Calculations on Hf1 Ni1 (Pmma, No. 51) with r²SCAN, from the Fermi surface yield a mean plasma frequency of 4.30 eV.
With r²SCAN, from the Fermi surface, we obtain for AcAl4 (I4/mmm) a mean plasma frequency of 4.84 eV.
With r²SCAN, from the Fermi surface, we obtain for Al3 Cu1 Hf1 Sc1 (R3m, No. 160) a mean plasma frequency of 4.15 eV.
Calculations on ZrTa8Ni18 (I4/mmm) with r²SCAN, from the Fermi surface yield a mean plasma frequency of 3.76 eV.
Calculations on Al2 Nb1 Ti1 (I4/mmm, No. 139) with r²SCAN, from the Fermi surface yield a mean plasma frequency of 4.78 eV.
Calculations on D022 TaAl3 with r²SCAN, from the Fermi surface yield a mean plasma frequency of 1.90 eV.
Calculations on Co3 Ga2 Ir1 Ta2 (P-4m2, No. 115) with r²SCAN, from the Fermi surface yield a mean plasma frequency of 2.15 eV.
With r²SCAN, from the Fermi surface, we obtain for Al3 Co5 (Cmmm, No. 65) a mean plasma frequency of 4.67 eV.
With r²SCAN, from the Fermi surface, we obtain for Pr1 Ru2 Si2 (Fddd, No. 70) a mean plasma frequency of 3.30 eV.
With r²SCAN, from the Fermi surface, we obtain for Be1 Ni1 (Pm-3m, No. 221) a mean plasma frequency of 6.59 eV.
With r²SCAN, from the Fermi surface, we obtain for Bi2 Pd5 Y1 (I4/mmm, No. 139) a mean plasma frequency of 3.99 eV.
With r²SCAN, from the Fermi surface, we obtain for Ge3 Hf1 Zr4 (I4/mcm, No. 140) a mean plasma frequency of 2.41 eV.
Calculations on Al9 Ir3 La2 (Cmcm, No. 63) with r²SCAN, from the Fermi surface yield a mean plasma frequency of 2.95 eV.
With r²SCAN, from the Fermi surface, we obtain for Al3 Ca1 (Pm-3m, No. 221) a mean plasma frequency of 6.18 eV.
Calculations on Cu3Au-type MnNi3 with r²SCAN, from the Fermi surface yield a mean plasma frequency of 5.90 eV.
Calculations on LaNiSi (P213) with r²SCAN, from the Fermi surface yield a mean plasma frequency of 2.15 eV.
Calculations on Ir3 La1 Ni2 (P6/mmm, No. 191) with r²SCAN, from the Fermi surface yield a mean plasma frequency of 4.65 eV.
Calculations on Al3 Cu2 Y1 (P6/mmm, No. 191) with r²SCAN, from the Fermi surface yield a mean plasma frequency of 4.61 eV.
Calculations on Al1 Mn1 Ta1 (Cmcm, No. 63) with r²SCAN, from the Fermi surface yield a mean plasma frequency of 1.83 eV.
With r²SCAN, from the Fermi surface, we obtain for Ge2 Pt1 (Fm-3m, No. 225) a mean plasma frequency of 6.27 eV.
Calculations on Al5 Ni1 Ru4 (P4/m, No. 83) with r²SCAN, from the Fermi surface yield a mean plasma frequency of 5.12 eV.
Calculations on Co2Si (Pnma) with r²SCAN, from the Fermi surface yield a mean plasma frequency of 2.98 eV.
Calculations on Ni5 Zr1 (P6/mmm, No. 191) with r²SCAN, from the Fermi surface yield a mean plasma frequency of 4.13 eV.
With r²SCAN, from the Fermi surface, we obtain for NiSi (Pmmn) a mean plasma frequency of 5.04 eV. In the lab, NiSi (Pnma) shows a plasma energy of 3.8 eV (Drude fit to optical constants).